CuBe2 in Fd-3m; DFT (r2SCAN); G 141 GPa; Young's modulus 320 GPa
Rh2Ge3 in P6_3/mmc; DFT (r2SCAN); bulk modulus B0 154 GPa
ErZrN2 in R-3m, neutral nitrogen-site vacancy, N-rich; DFT (r2SCAN); formation enthalpy 4.38 eV
TaRu3 in Pm-3m, (211) surface; DFT (r2SCAN); WF 4.42 eV
Li2IrO3 in P-1; DFT (r2SCAN); bulk modulus B0 129 GPa; vs experiment: Li2IrO3 (C2/m): bulk modulus = 106 GPa (single crystal, synchrotron single-crystal XRD to 3.8 GPa)
Hg7Cd8OsTe8Se8 in P1; r2SCAN+rVV10; net magnetization 0.00 μ_B/atom
Cu2ZnSiTeSe3 in P1, neutral Zn vacancy, Zn-rich; DFT (r2SCAN); formation enthalpy 1.50 eV
W2Co21B6 in Fm-3m; DFT (r2SCAN); elongation ratio of the Wulff shape 1; degree of flatness of the equilibrium particle shape 1; weighted surface energy γ̄ (Wulff shape) 2.90 J m⁻²; nanoparticle formation energy (size 5 nm) 0.083 eV/atom; sphericity (Wulff construction) 0.98
(100)-oriented Y5Pd2Te2 surface in Cmce; DFT (r2SCAN) (remark: on (100), C next to Y, H to Pd and Y); final-state energy for CH4 dissociation onto adjacent sites (r2SCAN) -0.72 eV
Mn3GaN in Pm-3m; DFT (r2SCAN); G 68 GPa; Young's modulus 169 GPa
GdMn2Ge2 in I4/mmm, (103) surface; DFT (r2SCAN); r²SCAN ΔE_ads(H) -0.08 eV; DFT-r2SCAN NH2 adsorption energy -0.92 eV; ΔE(H*) − ΔE(NH2*) computed with r2SCAN 0.83 eV
(001)-oriented NbAu surface in P4/nmm, slab: large; DFT (r2SCAN); r²SCAN ΔE_ads(H) -0.211 eV
(001)-oriented Y2ZrN3 surface in I4/mmm; DFT (r2SCAN) (remark: on (001), with the saddle 0.14 eV below the gas); DFT-r2SCAN reaction barrier for NH3 dissociation starting from the free molecule and clean surface 0.00 eV
(001)-oriented Ti5Co6Al surface in Immm, slab: large; RPBE; RPBE adsorption energy of O -2.263 eV
WS2 in R3m; HSE06+D3; calculated VBM–CBM gap 1.32 eV; vs experiment: optical gap = 2.07 eV (3R)
Rb2K2OBr2 in I4/mmm; EOM-CCSD; average transition energy of the F-center absorption band at the EOM-CCSD level 2.11 eV; EOM-CCSD energy of the lowest component of the F-centre absorption band 1.982 eV; EOM-CCSD splitting of the F-centre absorption band 0.38 eV
Sc2Hf3N4 in P-3m1, (10-13) surface; RPBE (remark: on (10−13)); RPBE activation energy for CO dissociation from the gas phase 0.00 eV
V3Sb4 in C2/m; DFT (r2SCAN); crystal density 7.13 g/cc; signed distance to the hull of all other phases (positive above) -12 meV per atom; atomization energy per atom 3.70 eV/atom; N(EF) 0.20 per eV per atom
Y8Sc7SbO24 in P-1; r2SCAN0; calculated VBM–CBM gap 4.30 eV
SrTe3O8 in P42/m, Pb on Te's site; the study of a defect (r2SCAN, against HSE06's band edges, with one trapped carrier's self-interaction removed); defect formation energy (DFE) with EF at the center of the band gap, under defect-favoring growth conditions 1.17 eV
Cu2HgSnTe3S in Cm; r2SCAN+rVV10; V/N 27.4 Å3/atom
γ-CuBr; DFT (r2SCAN); E_f -0.33 eV/atom; vs experiment: formation enthalpy = -25 kcal/mol (298 K)
RbZnScS3 in Cmcm; r2SCAN+rVV10; net magnetization 0.00 μ_B/atom
(211)-oriented Cr3IrN surface in Pm-3m; DFT (r2SCAN); surface energy γ 2.41 J m⁻²
(311)-oriented Sr4Nb5O15 surface in C2/m; r2SCAN+rVV10; surface energy γ 1.53 J m⁻²
Hf3Si2 in P4/mbm, (310) surface; DFT (PBEsol); WF 4.00 eV
(01-18)-oriented CdInSbTe surface in R3m; band alignment (HSE06, as a correction to r2SCAN+rVV10); band-edge margin for hydrogen production at pH 7 with the HSE06 hybrid functional -0.10 eV; band-edge overpotential for oxygen evolution χ(O₂) at pH 7 (HSE06) -0.12 eV; minimum HSE06 band-edge margin of the lowest-energy surface for straddling the water redox potentials at neutral pH -0.12 eV
(100)-oriented Pd4AlSb surface in Pnma; DFT (r2SCAN); surface energy γ 1.29 J m⁻²
Mg8Hg8Cd16OSe31 in Cm; HSEsol; calculated SOC-corrected band gap 1.26 eV; crystal density 5.81 g/cc; signed distance to the hull of all other phases (positive above) 52 meV per atom
La2Ga2Si in Cmcm; r2SCAN+rVV10; V/N 24.4 Å3/atom
Bi8In4CrNb3O28 in P1; DFT (r2SCAN) (remark: the magnetic order is undecided); net magnetization 0.02 μ_B/atom
SmBi2O4Br in P4/mmm, sulfur at the bromine position; r2SCAN, against HSE06's band edges (remark: 4f levels left out); acceptor energy level EA measured from the top of the valence band 1.12 eV; energy separation between the deepest defect level and the nearest band edge 1.08 eV